First-principles data

At the vdW-DF-C09 level, a (0001)-oriented surface of rhombohedral AlPd6La2 (R-3m) (11.6 Å film) shows a vacuum work function of 4.21 eV.

According to r²SCAN, monoclinic LiYBaSe3 (P21/m) has a θ_D from the mean sound velocity of 257.1 K.

According to optB88-vdW, a (100)-oriented surface of orthorhombic AlPd5Mg2 (Pbam) (13.5 Å film) (remark: doubtful: it includes the strain energy of another functional's geometry) has a specific surface energy of 1.70 J/m2.

According to GGA-PBEsol, V2Mo2Al3 (R-3m) has a DOS near E_F (about ±0.2 eV) of 0.712 states/eV per atom, a Voigt–Reuss–Hill shear modulus of 60.36 GPa, a Young's modulus (Voigt–Reuss–Hill average) of 163.1 GPa, a C11 of 279.6 GPa, a C12 of 139.6 GPa and a C13 of 125.5 GPa.

According to GGA-PBEsol, a neutral O vacancy (next to 1 Ir) in La6IrO12 (R-3) (38-atom cell, from the pure elements) has an E_form of 3.08 eV.

According to r²SCAN, Sn_Al in a sheet of aluminium trichloride (AlCl3) (1 in 8) has a unit-cell edge length a of 6.066 Å, a thickness d from the bottommost to the topmost atom of 2.862 Å, a doped-site bond distance d_avg, averaged over the 6 nearest neighbours of 2.600 Å and a relative change in area per atom of 3.512 %.

According to EAM (force field), orthorhombic FeTi2Ta (Ama2) (remark: doubtful: it relaxed to a cell whose proportions differ from the given one's by over 8%) has a polycrystalline shear wave velocity of 2.299 km/s and a θ_D from the mean sound velocity of 303.6 K.

At the GGA-PBEsol level, Pb_Mg in trigonal Cu2MgCa2 (P-3m1) (1 in 6) shows a DOS near E_F (about ±0.4 eV) of 0.660 states/eV per atom.

At the HSE level, V_Lu[0] (4-fold site) in orthorhombic Ga3Lu5O (Fmmm) (36-atom cell) shows a DOS near E_F (about ±0.4 eV) of 0.364 states/eV per atom.

According to HISS, Cd_Zn in trigonal Zn3AuRhIrZr3 (P3) (1 in 9) has a DOS near E_F (about ±0.4 eV) of 0.453 states/eV per atom.

According to TM, a (11-20)-oriented surface of rhombohedral B2PSb (R3m) (5.2 Å film) (remark: doubtful: it includes the strain energy of another functional's geometry) has a specific surface energy of 1.34 J/m2.

At the r²SCAN level, a (100)-oriented surface of tetragonal PdNbTa (P4/nmm) (8.2 Å film) shows a specific surface energy of 2.64 J/m2.

At the HSE12s level, a (11-20)-oriented surface of trigonal NiLaO6I (P312) (10.4 Å film) shows a magnetization M of 0.11 μ_B/atom.

At the r²SCAN level, Mn_Mg (14-fold site) in tetragonal CuAu5Mg4 (P4/mmm) (12.5% Mn) shows a doped-site bond distance d_avg, averaged over the 14 nearest neighbours of 2.963 Å and a ΔV/V (per-atom volumes) of -0.517 %.

At the HSE level, the (110) surface of Ti2TaMo3 (P4mm) (6.7 Å film) shows a vacuum work function of 4.67 eV.

According to HSE, S substituting for Te (site 2 of 2) in Ba4SeTe3 (Pmmm) (1 in 12) has a unit-cell edge length a of 4.873 Å, a unit-cell parameter b of 6.920 Å, a c-axis lattice parameter of 9.779 Å, a doped-site bond distance d_avg, averaged over the 6 nearest neighbours of 3.318 Å and a ΔV/V (per-atom volumes) of -1.686 %.

According to r²SCAN, VMnIr2 (P4/mmm) (remark: doubtful) has a unit-cell edge length a of 3.867 Å and a c-axis lattice parameter of 3.633 Å.

At the LDA level, orthorhombic AlGa2As3 (C2221) shows a theoretical largest spacing between adjacent energy levels near the Fermi level of 0.790 eV and a theoretical occupied-unoccupied gap of 0.790 eV.

At the MACE-MPA-0 (machine-learned potential) level, monoclinic Sn2Mg2GeO8 (C2/m) shows a heat of formation of -2.05 eV/atom.

According to LDA, SnBGe10 (P1) (close pair) (remark: doubtful: it includes the strain energy of another functional's geometry) has a pair binding energy (negative = bound) of 0.200 eV.

At the HISS level, a (101)-oriented surface of tetragonal Mn2BaGe2 (I4/mmm) (7.7 Å film) shows a theoretical E_g of 0.00 eV.

At the BLYP+D3(BJ) level, the (11-20) surface of B5P2AsSb2 (R3m) (6.9 Å film) shows a valence band maximum below the vacuum level of 4.79 eV.

At the HSE level, a (100)-oriented surface of orthorhombic Cd2SSe (Pmmn) (3.9 Å film) shows a theoretical min. direct gap of 1.861 eV.

At the TM level, a (110)-oriented surface of cubic NiSc (Pm-3m) (13.3 Å film) shows a vacuum work function of 3.66 eV.

At the HSE level, the (100) surface of SrPdZnSn2 (P4/nmm) (6.8 Å film) shows a theoretical E_g of 0.00 eV.

At the r²SCAN level, orthorhombic LaBaSiGe (Cmc21) shows an atomic volume of 29.7 Å³ per atom.

According to SCAN+rVV10, Zr3TaSi2 (Fmm2) has a DOS near E_F (about ±0.4 eV) of 0.439 states/eV per atom.

As measured, AlGa3N4 (alloy, P63mc) has a band gap of 3.95 eV (film, 106 nm, 300 K, spectroscopic ellipsometry). According to PBE0@PBE, a (010)-oriented surface of monoclinic AlGa3N4 (Cm) (6.3 Å film) has a theoretical E_g of 4.00 eV.

At the r2SCAN+rVV10 level, Cu_Ru in tetragonal Ru4YP2 (P42/mnm) (1 in 16) shows a DOS near E_F (about ±0.4 eV) of 0.707 states/eV per atom.

At the HSE06+D3 level, a 2D sheet of monoclinic In4S2Se3Te (Pm) (2 layers) shows a cleaving energy of 0.22 J/m2.

According to r²SCAN, In_Pd[0] (site 1 of 5) in tetragonal In3Pd12W (P4/mmm) (32-atom cell) has an average outward relaxation of the first-neighbor shell around the defect of 0.026 Å and a maximum displacement of a host atom from its unrelaxed position of 0.042 Å.

At the HSE level, a neutral O vacancy in MgCdO2 (I-42d) (32-atom cell) shows an average outward relaxation of the first-neighbor shell around the defect of -0.051 Å and a maximum displacement of a host atom from its unrelaxed position of 0.307 Å.